| formula | space group | system | method | remark | result | experiment |
|---|---|---|---|---|---|---|
| α-titanium | No. 194 | - | PBEsol | - | lattice constant a 2.901 Å; lattice constant c 4.589 Å | a = 2.95, c = 4.68 Å (cph) |
| lithium aluminate (LiAlO<sub>2</sub>) | No. 92 | - | r²SCAN+D4 | - | calculated band gap 5.5 eV | - |
| InNaSe<sub>2</sub> | No. 166 | on the r2SCAN structure | GLLB-SC | - | calculated band gap 2.3 eV | - |
| B<sub>2</sub>O<sub>10</sub>Pb<sub>4</sub>S | No. 14 | - | PBE | - | lattice constant a 7.079 Å; lattice constant b 16.256 Å; lattice constant c 9.772 Å; cell angle β 109.46 degrees | - |
| brannerite-type magnesium metavanadate | - | - | BEEF-vdW | it relaxed far from the starting structure | volume 14 Å³/atom | volume 11.28 Å³/atom (diffraction) |
| YAH (yttrium orthoaluminate) | - | on the r2SCAN structure | r²SCAN0 | - | calculated least direct gap 6.86 eV | - |
| Ru2VSi | Fm-3m | - | B3LYP | - | spin moment of V 1.04 μB | - |
| mercury chromium sulfide (HgCr<sub>2</sub>S<sub>4</sub>) | No. 227 | - | PBE | - | lattice constant a 10.330 Å | a = 10.237 Å (spinel) |